Calculated properties

| Formula | Space group | Case | Theory | Result | lab value |
|---|---|---|---|---|---|
| Ge3Si5 | P3m1 | sheared by +3.38% between the [1-100] and [0001] axes | GFN1-xTB (tight binding) | calculated direct gap E_g,dir 0.804 eV | - |
| NaLaTiTaO6 | F-43m | - | PBEsol | density ρ 6.662 g/cc; average nearest-neighbour interatomic distance 2.119 Å; a-axis length 7.858 Å; mean Ti-site bond distance (CN = 6) 1.951 Å | - |
| TaNbRu2 | P4/mmm | - | AM05 | enthalpy of formation -0.25 eV/atom | - |
| breithauptite (nickel monoantimonide) | - | under uniaxial strain of +2% in the [0001] direction, other dimensions fixed | LAK | DOS near E_F (about ±0.2 eV) 0.462 states/eV per atom; average Fermi velocity 6.537 10⁵ m/s; E_strain 3.502 meV per atom; uniaxial stress (tension positive) 2.996 GPa | - |
| BaCaO2 | P-6m2 | - | PBEsol | enthalpy of formation -2.65 eV/atom | - |
| potassium zinc trifluoride (KZnF3) | Pm-3m | with the lattice vectors of KCdF3 | PBE | calculated VBM–CBM gap 3.02 eV | - |
| PbSiGe2 | P3m1 | - | PBEsol | a-axis length 4.155 Å; lattice constant c 13.87 Å; density ρ 6.092 g/cc; average nearest-neighbour interatomic distance 2.501 Å; minimum first-shell coordination distance d_min of Pb 2.613 Å; longest center-to-vertex distance in the Pb coordination polyhedron 2.728 Å | - |
| Fe4N | P-43m | - | LDA | net spin moment 1.50 Bohr magnetons per atom | Fe4N (cubic, Pm-3m): saturation moment per atom = 1.78 μB (low temperature) |
| Ba2Cu2PSb | P-6m2 | - | PBE | DOS near E_F (about ±0.2 eV) 0.212 states/eV per atom | - |
| calcium dichloride (CaCl2) | Fm-3m | - | PW91 | calculated direct gap E_g,dir 4.879 eV | CaCl2 (Pnnm): band gap = 10.5 eV (single crystal, XPS and quantum yield) |
| ScLuO3 | P-3m1 | - | MACE-MPA-0 (machine-learned potential) | C44 93.36 GPa; Poisson's ratio (Hill) 0.389; polycrystalline longitudinal sound velocity 5.345 km s⁻¹; v_t (polycrystal) 2.280 km s⁻¹; Debye temperature from elastic constants 335.6 K | - |
| PtNiSi | I-4m2 | - | optB88-vdW | calculated VBM–CBM gap 0.00 eV | PtNiSi (P-62m): band gap = 0 eV (metallic, no gap) |